Calculated properties

crystal; space group; case; experiment; method; remark; result
Ti2S3Se; P3m1; -; -; rev-vdW-DF2; -; formation energy -1.4 eV/atom
VMoO5; P4/n; -1.2% isotropic strain within the (001) plane; unstrained VMoO5 (P4/n): volume 13.30 Å³/atom (diffraction); rev-vdW-DF2; -; average volume per atom 13 A^3/atom
Ga3AlP3As; R3m; +1% biaxial strain in the (0001) plane; -; GFN1-xTB (tight binding); -; "energy difference ΔE with respect to the unstrained lattice 1.962 meV per atom; average in-plane stress (tensile positive) 1.393 GPa"
Pt2PdSi; P2_1/m; -; -; PET-OMat-S (machine-learned potential); -; average volume per atom 16 A^3/atom
CdP2SnS6; R-3; R-3 ordering, 0% unlike pairs; -; rev-vdW-DF2; -; formation energy -0.4 eV/atom
CoGe; P6_3/mmc; -; -; r2SCAN; doubtful: it includes the strain energy of another functional's geometry; energy per atom referenced to the C2/m structure 56.72 meV per atom
VSn2S2Se4; Cm; -; -; PBE+D3(BJ); -; "a-axis length 19.58 Å; unit cell dimension b 3.641 Å; cell length c 5.671 Å; ρ_calc 5.490 g/cm3; mean nearest-neighbour (NN) spacing 2.549 Å; lattice parameter β (conventional cell) 90.46 degrees"
ZrTa5C6; P-3m1; uniaxial [11-20] strain of +2%; -; PET-OMat-S (machine-learned potential); -; "energy difference ΔE with respect to the unstrained lattice 5.770 meV per atom; tension-positive uniaxial stress 8.058 GPa"